DFT results

Crystal, Symmetry, Case, measured, Functional, Remark, Calculated band gap [eV]
tetragonal Ta-W-Cu compound Ta2W2Cu, I4/mmm, -, -, HSE, -, 0.00
monoclinic AgCuHgGeTe4, C2, ordered C2 structure, -, HSE, -, 0.00
Mn3CoAl4, P4/mmm, -, -, LDA, -, 0.00
trigonal HfReSe3Te, P3m1, -, -, HSE, -, 0.00
cubic BaSrNiVO6, F-43m, -, -, HSE, -, 0.00
In5GaAl2N4As4, Pm, on the lattice of In5GaAl2N4P4, -, LDA, -, 0.00
orthorhombic tantalum zinc nitride Ta3ZnN, Cmcm, at p = 2 GPa, -, HSE, -, 0.00
TiRuRhB, F-43m, -, -, MS1, -, 0.00
CsAgBr2, P4/nmm, -, -, PBEsol+D3(BJ), -, 2.09
tetragonal Nb-Re compound Nb8Re, I4/mmm, -, -, HSE, -, 0.00
trigonal cesium uranium chloride Cs2UCl6, P-3m1, -, "optical gap = 3.17 eV (single crystal, UV absorption at 200-400 nm)", r²SCAN, doubtful, 0.00
TlSe-type InGaSe2, I4/mcm, +1.2% biaxial strain in the (001) plane, -, GGA-PBEsol, -, 0.00
Re2IrNi3Ga2, P-4m2, -, -, HSE, -, 0.00
rhombohedral rubidium potassium lithium antimonide Rb3K2LiSb2, R-3m, -, -, GW (G0W0@HSE06), -, 1.67
CdS, R-3m, -, "CdS (wurtzite, P63mc): band gap = 2.42 eV (at Γ)", HSE06+D3, -, 2.04
monoclinic Ru-Re compound RuRe3, P21/m, -, -, GGA-PBEsol, -, 0.00
Zn2Mg3S4Se, R3m, -, -, HSE, -, 3.19
orthorhombic tridymite (SiO2), C2221, (010)-plane biaxial strain: +1.6%, "unstrained SiO2 (amorphous, fused silica): band gap = 8.9 eV", r²SCAN, -, 6.25
36H-SiC, P3m1, +1.5% [0001] uniaxial strain, "unstrained SiC (4H, P63mc): band gap = 3.2 eV (indirect)", HSE, -, 2.67
monoclinic hafnium nickel silicide Hf2NiSi2, C2/m, -, -, HSE12s, -, 0.00
Fe2Pt, P-3m1, at 20 GPa, -, HSE, -, 0.00
orthorhombic Ca3LuNP2, Immm, -, -, HSE, -, 1.16
monoclinic Al-Ni compound AlNi, C2/m, -, "AlNi (CsCl structure, Pm-3m): band gap = 0 eV (metallic, no gap)", LDA, -, 0.00
Heusler TiFe2Sn, Fm-3m, -, -, AM05, -, 0.00
tetragonal cadmium aluminum oxide CdAl2O4, P-42m, in the unit cell of CdGa2O4, -, r²SCAN, -, 2.50
orthorhombic Ag-In-Au compound Ag12In3Au, Fmm2, -, -, HSE, -, 0.00
hexagonal magnesium lanthanum zinc antimonide Mg2LaZnSb3, P63/mmc, -, -, HSE, -, 0.77
h-BN, P63/mmc, -4.5% biaxial strain in the (0001) plane, "unstrained BN (hexagonal, P63/mmc): band gap = 6.4 eV (approximate)", MS2, -, 4.29
orthorhombic Fe-Pd-Pt compound Fe3Pd3Pt2, Pmmm, -, -, PBEsol+DMFT, -, 0.00
tetragonal K2CdGeSe4, I-4, -, -, HSE, -, 2.58
TiS2, P63/mmc, -, "TiS2 (C6 (CdI2 type), P-3m1): optical gap = 0.7 eV (298 K, near-stoichiometric, slightly Ti-rich)", PBEsol+DMFT, -, 0.00
monoclinic magnesium vanadium iodide MgVI4, C2/m, ↑↑↓, -, rev-vdW-DF2, -, 1.13